| crystal | symmetry | system | theory | remark | result | lab value |
|---|---|---|---|---|---|---|
| Pb2SnSSe2 | Immm | - | PBEsol | - | lattice parameter along the a axis 4.223 Å; lattice parameter b 6.002 Å; lattice parameter c 12.71 Å; mass density 7.457 g/cm^3; mean NN distance 2.954 Å; minimum distance from Se to its nearest neighbors 2.966 Å | - |
| Cu2InGaO4 | P-3m1 | +1.2% biaxial strain in the (0001) plane | PBEsol+U | - | calculated E_g 0.6 eV | - |
| YNiSi3 | Cmmm | - | PBE | - | lattice parameter along the a axis 3.926 Å; lattice parameter b 21.04 Å; lattice parameter c 3.961 Å | a = 3.93, b = 21.021, c = 3.96 Å (single crystal, single-crystal X-ray diffraction, on the paper's own axes) |
| GeSb2S2Te2 | Cm | at 1.5 GPa | PET-OMat-S (machine-learned potential) | - | average volume per atom 29 Å3/atom | - |
| rock-salt GaN | Fm-3m | +1.6% uniaxial strain along [111] | GFN1-xTB (tight binding) | - | average volume per atom 11 Å3/atom | unstrained GaN (P63mc): volume = 11.52 Å³/atom (diffraction) |
| AgP2 | P21/c | - | PBE+D3(BJ) | - | average volume per atom 18 Å3/atom | volume = 18.76 Å³/atom (diffraction) |
| Fe13Co3 | P4/mmm | +3% biaxial strain in the (001) plane | PBE | - | density of states N(E) averaged over approximately E_F ± 0.4 eV 0.667 states/eV per atom; spin polarisation near the Fermi level -19.16 %; largest atomic spin magnetic moment 2.658 Bohr magnetons; E_strain 15.65 meV per atom; mean in-plane stress (negative in compression) 7.142 GPa | - |
| BaSrTi2O6 | Pm | +0.75% uniaxial strain along [010] | PBEsol | doubtful: the cells may differ in a second way, such as a distortion that only some of them made, so their differences needn't come from the stated change | orientationally averaged effective hole mass (harmonic average) 1.153 m0; E_strain 0.616 meV per atom; σ (uniaxial, tension positive) 1.824 GPa | - |